DFT results

The (100) face of PtAu$_5$ [C2/m, no. 12] (7.1 Å thick film) was studied in DFT-PBE, where its calculated band gap equals 0.0 eV.
Within DFT (LDA), a sheet of 1T-PtSe2 [P-3m1] (2 layers) (remark: doubtful: the gap is so narrow that the bands may be crossed or inverted) is found to have a calculated band gap of 0.1 eV. Experiment gives PtSe2 (1T trilayer, P-3m1) a band gap of 0.0 eV (few layers, film, 3 layers, 20 K, scanning tunneling spectroscopy).
Within HSE06@PBE, the (001) face of c-Si (9.5 Å slab, dangling bonds saturated with H) is found to have a calculated band gap of 2.0 eV. Experiment gives bulk Si (Fd-3m) a band gap of 1.1 eV (bulk).
Within PBE+D3(BJ), the (0001) face of β-Sn$_3$N$_4$ (8.6 Å thick film) (remark: doubtful: the gap is so narrow that the bands may be crossed or inverted) is found to have a calculated band gap of 0.0 eV. As measured, bulk Sn3N4 (Fd-3m) has a band gap of 1.6 eV (powder, soft X-ray absorption and emission spectroscopy).